Formula  Space group  expt.  Theory  Result
Ti12TaSn3  Pmmm  -  r2SCAN  incompressibility 116 GPa
monoclinic barium yttrium tantalate  C2/m, #12  Ba2YTaO6 (Fm-3m): band gap 4.6 eV (powder, diffuse reflectance)  HSE06  calculated direct band gap 5.08 eV; bandgap calculated with spin–orbit coupling (SOC) 5.02 eV; calculated minimum direct band gap with spin-orbit coupling 5.02 eV
monoclinic FePaOsO₆  C2/c, #15  -  r²SCAN+U shifted to the HSE06 gap  long-wavelength refractive index 2.45; electronic contribution to the dielectric constant 5.99; index of refraction at 589 nm 2.66; birefringence Δn at long wavelengths 0.293; double refraction for 589 nm light 0.359; energy at which direct absorption first reaches 1 per micrometre 2.74 eV
Sc4MoRu5  P4/mmm  -  r2SCAN  formation enthalpy -0.5 eV atom⁻¹
Cu2Si  Cmcm  -  r2SCAN  σ_abs/V for a small spherical nanoparticle in water at λ = 400–700 nm 12 μm²/μm³; σ_abs/V for a small spherical nanoparticle in water at λ = 700–1350 nm 3.5 μm²/μm³
tetragonal BeCdSi₂As₄  I4̄, #82  -  r2SCAN  centroid of the occupied As 4p PDOS (E_VBM = 0) -2.99 eV
orthorhombic RhAsSe  Pca2₁, #29  -  r2SCAN  hole effective mass along the b axis 0.43 m_0; hole effective mass along [100] 0.44 m_0; hole effective mass along c 0.52 m_0
La4FeRu3As4O4  P-42m  -  r2SCAN  2p-projected electron count per O site in the occupied bands 4.7; DOS-weighted average of E − EF over occupied O 2p states -4.17 eV